Computed values

Within DFT-PBEsol, CsMn2P2 in I4/mmm (+1.6% biaxial strain in the (001) plane) is found to have a computed band gap of 0.00 eV.
In the lab, CSi (P63mc) shows a band gap of 3.33 eV (optical). Within GW (G0W0@PBE), 2H-CSi in P6$_{3}$mc, hexagonal (initialized in the wurtzite phase) is found to have a computed band gap of 3.17 eV.
In the lab, MgO3Sn (phase not stated) shows an optical gap of 3.38 eV (film, direct allowed, spray-deposited from 1:1 Mg:Sn solution, annealed at 500 C, Tauc plot). Within DFT-PBEsol, ilmenite-type MgO$_{3}$Sn (uniaxial strain ε = +0.75% along [0001]) is found to have a computed band gap of 2.70 eV.
HfSSe in P3m1 was studied in DFT-PBEsol, where its computed band gap equals 0.51 eV.
Within HSE06@PBE, LiNbS$_{3}$ in R$\bar{3}$, rhombohedral (uniaxial strain ε = +1.5% along [1$\bar{1}$00]) is found to have a computed band gap of 1.89 eV.
Within HSE06@PBE, Br$_{4}$Ge in P$\bar{4}$3m, cubic ((001) in-plane biaxial strain of +3%) is found to have a computed band gap of 3.62 eV.
A 2D sheet of Bi$_{2}$SbScSe$_{2}$Te$_{4}$ was studied in GLLB-SC, where its computed band gap equals 1.59 eV.
spinel MgSe$_{4}$Y$_{2}$ was studied in DFT-HSE06, where its computed band gap equals 2.21 eV.
Na2Li3F5 in I4/mmm (+3% biaxial strain in the (001) plane, other dimensions held) was studied in DFT-PBEsol, where its computed band gap equals 6.49 eV.
Measurements on unstrained SZn (zincblende, F-43m) find a band gap of 3.54 eV (300 K, direct). SZn in P3m1, trigonal (uniaxial strain ε = +2.4% along [1$\bar{1}$00]) was studied in DFT-PBEsol, where its computed band gap equals 2.00 eV.
In experiments on ZnSe0.5Te0.5 (alloy, F-43m) at ambient pressure, the band gap is 2.12 eV. Within HSE06@PBE, ordered ZnSe$_{0.5}$Te$_{0.5}$ in P3m1, trigonal (P = 2 GPa) is found to have a computed band gap of 1.44 eV.
YScIn2N4 in Pmm2 (+0.8% uniaxial strain along [100]) was studied in DFT-PBE, where its computed band gap equals 1.27 eV.